Computed values

## Cu₂Mn₃F₁₀ in P-1
r2SCAN+U results
density: 4.21 g/cm³
energy above competing phases: 46 meV/atom

## Cr₂NF₃ in Imm2
r2SCAN+U results
density: 3.86 g/cm³
energy above competing phases: 369 meV/atom
states at Fermi level: 0.26 per eV per atom

## CsNiFeF₆ in Imma
r2SCAN+U results
density: 4.30 g/cm³
energy above competing phases: -18 meV/atom

## Sc₂CrFeSi₂ in P2₁/m
DFT (r2SCAN) results
volume: 16.2 Å³ per atom

## Na₂ZnF₄ in Pbam
DFT (r2SCAN) results
calculated band gap: 5.22 eV

## Co₃Pd in P6₃/mmc
DFT (r2SCAN) results
volume: 11.9 Å³ per atom

## Pr5C2Cl9 in P-1
r2SCAN+rVV10 results
density: 4.57 g/cm³
energy above competing phases: -11 meV/atom

## RhPSe in P213
DFT (r2SCAN) results
magnetic moment: 0.00 μB per atom

## RbZn₄As₃ in P6₃/mmc
hybrid DFT (HSE06) results
calculated band gap: 0.68 eV
observed: RbZn4As3 (P4/mmm): band gap = 0.58 eV (polycrystal, Arrhenius fit of intrinsic resistivity above 595 K)

## Rb3AuO in R-3c
DFT (r2SCAN) results
density: 4.68 g/cm³
energy above competing phases: 11 meV/atom
cohesive energy: 2.45 eV/atom

## alpha-KNO₃ in Pnma
DFT (r2SCAN) results
volume: 15.5 Å³ per atom
observed: volume = 15.96 Å³/atom (298 K, diffraction)

## Ag₂B₄O₇ in C2
r2SCAN+rVV10 results
volume: 9.8 Å³ per atom

## Ni₃In₂ in R-3m
DFT (r2SCAN) results
magnetic moment: 0.00 μB per atom

## LaPtZn2 in Pnma, no spin
DFT (r2SCAN) results
volume: 20.0 Å³ per atom

## Mg₂ZrBr₆ in P-3m1
r2SCAN+rVV10 results
remark: the magnetic order is undecided
magnetic moment: 0.00 μB per atom

## Co₃(BO₃)₂ in Pnnm
a test of r2SCAN+U's magnetic order (no splitting calculated) results
mean altermagnetic splitting in HSE06: 0.000 eV

## delafossite CuGaO2 in R-3m
DFT (r2SCAN) results
density: 6.30 g/cm³
energy above competing phases: -16 meV/atom
cohesive energy: 4.61 eV/atom
observed: density = 6.034 g/cm³ (X-ray)

## Ca5Lu3As6 in R3
DFT (r2SCAN) results
volume: 23.8 Å³ per atom

## rock-salt ScN in Fm-3m
DFT (r2SCAN) results
density: 4.30 g/cm³
cohesive energy: 6.59 eV/atom
observed: density = 4.2 g/cm³, cohesive energy = 6.7 eV per atom (rock-salt)

## LiTiPtGa in F-43m
DFT (r2SCAN) results
volume: 14.4 Å³ per atom

## PdPtSi in P-62m
DFT (PBE) results
density: 12.41 g/cm³
energy above competing phases: -10 meV/atom
cohesive energy: 5.32 eV/atom
states at Fermi level: 0.19 per eV per atom

## Sc4Zr3O12 in P-1
DFT (r2SCAN) results
density: 4.81 g/cm³
energy above competing phases: 21 meV/atom
cohesive energy: 7.32 eV/atom

## K₂BaSnSe₄ in I-42d
DFT (PBE) results
volume: 34.0 Å³ per atom

## Fe7Ti9O24 in P1
r2SCAN+U+rVV10 results
remark: the magnetic order is undecided
magnetic moment: 0.00 μB per atom